crystal; space group; case; functional; remark; result; measured
O2 S1 Sr3; P-3m1, no. 164; -; GW (G₀W₀@LDA); -; calculated smallest direct gap 4.564 eV; -
rock-salt SnSb; Fm-3m, no. 225; +1% uniaxial strain along [111]; r2SCAN; doubtful: the k-mesh, or the interpolation on it, may be too coarse; "density of states N(E) averaged over approximately EF ± 0.2 eV 0.399 states/eV per atom; mean Fermi velocity ⟨vF⟩ 14.22 10⁵ m/s"; -
alpha-Ti; P63/mmc, no. 194; -0.8% biaxial strain in the (0001) plane; EAM (force field); -; "strain energy 1.228 meV atom⁻¹; direction-averaged in-plane stress σip (positive for tension) -1.592 GPa"; -
Co1 Ge1 Ni1 Si1; Pm, no. 6; +2% biaxial strain in the (001) plane; LDA; -; "lattice constant a 5.298 angstrom; b-axis lattice constant 3.268 angstrom; c 11.30 angstrom; calculated density 7.412 g/cm^3; ⟨dNN⟩ 2.277 angstrom; shortest Ni–neighbor distance in the first coordination shell 2.245 angstrom"; -
Ge3 Si1 Sn2; P3m1, no. 156; -0.75% biaxial strain in the (0001) plane; r2SCAN; -; "lattice constant a 4.154 angstrom; c 20.79 angstrom; calculated density 5.166 g/cm^3; ⟨dNN⟩ 2.530 angstrom; shortest Sn–neighbor distance in the first coordination shell 2.567 angstrom; longest Sn–neighbour distance in the first coordination sphere 2.668 angstrom"; -
C2 P3 Zr5; R-3m, no. 166; -; MACE-MPA-0 (machine-learned potential); without LO-TO splitting; highest-frequency Γ mode without LO–TO splitting 538 cm^-1; -
Cd2 Hg2 S2 Se1 Te1; Pm, no. 6; +1.6% uniaxial strain along [001]; PBE; -; "lattice constant a 7.604 angstrom; b-axis lattice constant 4.350 angstrom; c 7.734 angstrom; calculated density 6.208 g/cm^3; ⟨dNN⟩ 2.643 angstrom; shortest Se–neighbor distance in the first coordination shell 2.689 angstrom"; -
GeSi7C8; P3m1; -2.25% uniaxial strain along [0001]; PBEsol; -; harmonic mean of the directional hole effective masses 0.831 m_e; -
Al2PSb; R3m; -2.4% biaxial strain in the (11-20) plane; LDA; -; "strain energy 12.33 meV atom⁻¹; direction-averaged in-plane stress σip (positive for tension) -3.425 GPa"; -
As1 Ga1; -; +1.5% biaxial strain in the (110) plane; MACE-MPA-0 (machine-learned potential); without LO-TO splitting; highest-frequency Γ mode without LO–TO splitting 242 cm^-1; unstrained As1 Ga1 (F-43m): highest zone-centre phonon 268.2 cm⁻¹ (far-infrared ellipsometry)
CaCu5-type YCu5; P6/mmm; -1.5% biaxial strain in the (0001) plane; optB88-vdW; -; average volume per atom 14.4 Å³/atom; unstrained YCu5 (P6/mmm): volume 14.81 Å³/atom (diffraction)
MnFeP2S6; C2; +0.75% uniaxial strain along [010]; rev-vdW-DF2; -; average volume per atom 19.1 Å³/atom; -
Ba1 Hf1 O6 Sr1 Ti1; Pmmm, no. 47; -; PBEsol; -; "lattice constant a 4.053 angstrom; b-axis lattice constant 5.687 angstrom; c 5.691 angstrom; calculated density 6.928 g/cm^3; ⟨dNN⟩ 2.153 angstrom; shortest Ba–neighbor distance in the first coordination shell 2.844 angstrom"; -
C1 Mo1 N1 Zr1; P3m1, no. 156; -; SevenNet-l3i5 (machine-learned potential); -; C44 94.71 GPa; -
Ga1 In5 P6; Pm, no. 6; -3% uniaxial strain along [010]; PBE; -; calculated smallest direct gap 0.703 eV; -
Cu1 Se1; P63mc, no. 186; -; PET-OMAD-S (machine-learned potential); doubtful: it includes the strain energy of another functional's geometry; energy per atom referenced to the P63/mmc structure 18.40 meV atom⁻¹; -